First-principles data

Compound & Space group & System & Functional & Remark & Result & experiment \\
\hline
Rb2Ag2SeTe & P-6m2 & - & LDA & - & shear modulus (Hill average) 17.85 GPa; Young's modulus (Hill average) 45.58 GPa; elastic constant C11 86.72 GPa; elastic constant C12 45.39 GPa; elastic constant C13 15.26 GPa; elastic constant C33 32.76 GPa & - \\
TaAu & Cmme & at 20 GPa & r2SCAN & - & calculated band gap 0.0 eV & - \\
NiAs-type titanium monosulphide & - & -1.2% [1-100] uniaxial strain & r2SCAN & - & volume 15 Å³ per atom & unstrained TiS (P63/mmc): volume 15.18 Å³/atom (diffraction) \\
CsKRb2Br4F4 & Amm2, No. 38 & - & SevenNet-0 (machine-learned potential) & - & energy of formation -1.9 eV per atom & - \\
InMg5 intermetallic & P4/mmm, No. 123 & - & HSE06 & - & energy of formation 0.0 eV per atom & - \\
ScAl5N6 (scandium aluminum nitride) & P-4m2, No. 115 & +1.6% equibiaxial strain in (110) & MS1 & - & calculated smallest direct gap 3.071 eV & - \\
MgCuAl4 intermetallic & C2/m, No. 12 & - & PBEsol & - & calculated band gap 0.0 eV & - \\
epsilon-tricobalt nitride & - & - & r2SCAN & - & density of states within about 0.2 eV of the Fermi level 0.934 states/eV per atom; spin polarisation near the Fermi level -68.94 %; largest spin moment on one atom 1.313 μB & - \\
Ag2As (silver arsenide) & P4/nmm, No. 129 & - & rMS-RPBEl & doubtful: it includes the strain energy of another functional's geometry & energy of formation 0.1 eV per atom & - \\
MgHfPt2 intermetallic & Fm-3m, No. 225 & - & PET-OMAD-S (machine-learned potential) & - & bulk modulus 160 GPa & - \\
Ti2TaAl5 intermetallic & Pmm2, No. 25 & - & r2SCAN & - & volume 16 Å³ per atom & - \\
Cs2Na2TiTe4 (cesium sodium titanium telluride) & C222, No. 21 & - & PBEsol & - & hole mass (harmonic mean over directions) 0.816 m_e & - \\
Cs2PuBrCl5 & Cm & - & HSE06+SOC & doubtful: it includes the strain energy of another functional's geometry & energy of mixing from Cs2PuCl6 and Cs2PuBr6 in the P-3m1 structure 1.892 meV/atom & - \\
MgAg2SiSSe3 & Cm, No. 8 & - & HSE06 & - & calculated band gap 1.9 eV & - \\
K2TlInCl8 (potassium thallium indium chloride) & I-4, No. 82 & - & PBEsol & - & volume 30 Å³ per atom & - \\
Ru4NiPdAl4 intermetallic & Amm2, No. 38 & - & rev-vdW-DF2 & - & density of states within about 0.2 eV of the Fermi level 1.073 states/eV per atom & - \\